Formation energy, by material and method

Ga7Te10 (R32). Calculations give -0.412 eV/atom with r2SCAN, -0.339 eV/atom with PBE, -0.367 eV/atom with MACE-MPA-0 (machine-learned potential), -0.434 eV/atom with HSE06, -0.421 eV/atom with PET-MAD-S 1.6 (machine-learned potential), -0.388 eV/atom with r2SCAN+rVV10, -0.29 eV/atom with PBEsol and -0.356 eV/atom with SevenNet-0 (machine-learned potential). Experiment gives -958 kJ/mol, or -0.584 eV per atom (formation enthalpy, relying on a tabulated enthalpy of Ga₂Te₃, at 298 K, by the electromotive force method).

AuCl (I41/amd). Calculations give -0.249 eV/atom with PBE, -0.29 eV/atom with HSE06, -0.278 eV/atom with optB86b-vdW, -0.32 eV/atom with r2SCAN+D4, -0.28 eV/atom with SevenNet-0 (machine-learned potential), -0.319 eV/atom with r2SCAN, -0.25 eV/atom with LDA and -0.193 eV/atom with PBEsol. Measurements give -35.2 kJ/mol, or -0.182 eV/atom (formation enthalpy, 298 K), -34.7 kJ/mol, or -0.18 eV/atom (formation enthalpy, 298.15 K), -35 kJ/mol, or -0.181 eV/atom (formation enthalpy, 298 K) and -36.4 kJ/mol, or -0.189 eV/atom (formation enthalpy, 298 K).

Ba(IO3)2 (C2/c). Calculations give -1.21 eV/atom with PBEsol, -1.251 eV/atom with r2SCAN+D3(BJ)-ATM, -1.195 eV/atom with r2SCAN+rVV10, -1.14 eV/atom with r2SCAN, -1.109 eV/atom with r2SCANh, -1.025 eV/atom with PBE and -1.029 eV/atom with HSE06. Measurements give -997.5 kJ/mol, or -1.149 eV/atom (formation enthalpy, 298 K).

ZrI3 (P63/mcm). Calculations give -1.123 eV/atom with r2SCAN+D4, -1.107 eV/atom with r2SCAN+D3 and -1.108 eV/atom with r2SCAN+rVV10. Experiment gives -431 kJ/mol, or -1.12 eV/atom (formation enthalpy, hexagonal).

κ-Al2O3. Calculations give -3.004 eV/atom with PBE, -3.284 eV/atom with r2SCAN, -3.38 eV/atom with the RPA on formation and cohesion (on r2SCAN's orbitals), -3.129 eV/atom with HSE06, -3.154 eV/atom with MACE-MPA-0 (machine-learned potential) and -3.062 eV/atom with PBEsol. Experiment gives -397 kcal/mol, or -3.44 eV/atom (formation enthalpy, κ, 298 K), -1662 kJ/mol, or -3.445 eV/atom (formation enthalpy, κ, 298.15 K), -1662.3 kJ/mol, or -3.4457 eV/atom (formation enthalpy, κ, 298.15 K) and -1666.5 kJ/mol, or -3.4544 eV/atom (formation enthalpy, κ, 298 K).

aragonite-type SrCO3. Calculations give -2.6 eV/atom with LDA, -2.37 eV/atom with PBEsol, -2.44 eV/atom with HSEsol, -2.357 eV/atom with PBE+D3, -2.366 eV/atom with HSE06, -2.378 eV/atom with PBE0, -2.464 eV/atom with r2SCAN and -2.288 eV/atom with PBE. Measurements give -1218 kJ/mol, or -2.525 eV/atom (formation enthalpy, strontianite, 298 K).

beta-MnS. Calculations give -1.21 eV/atom with HSE06, -1.164 eV/atom with r2SCAN+D3, -1.226 eV/atom with PBE0, -1.12 eV/atom with r2SCAN, -0.509 eV/atom with PBEsol, -0.76 eV/atom with OFR2, -0.631 eV/atom with PBE and -0.372 eV/atom with LDA. In the lab it is -47.6 kcal/mol, or -1.03 eV/atom (formation enthalpy, β, sphalerite, 298 K).

CaMoO4 (I41/a). Calculations give -2.756 eV/atom with r2SCAN and -2.853 eV/atom with LDA. Measurements give -1541.4 kJ/mol, or -2.6626 eV/atom (formation enthalpy, single crystal, 298 K).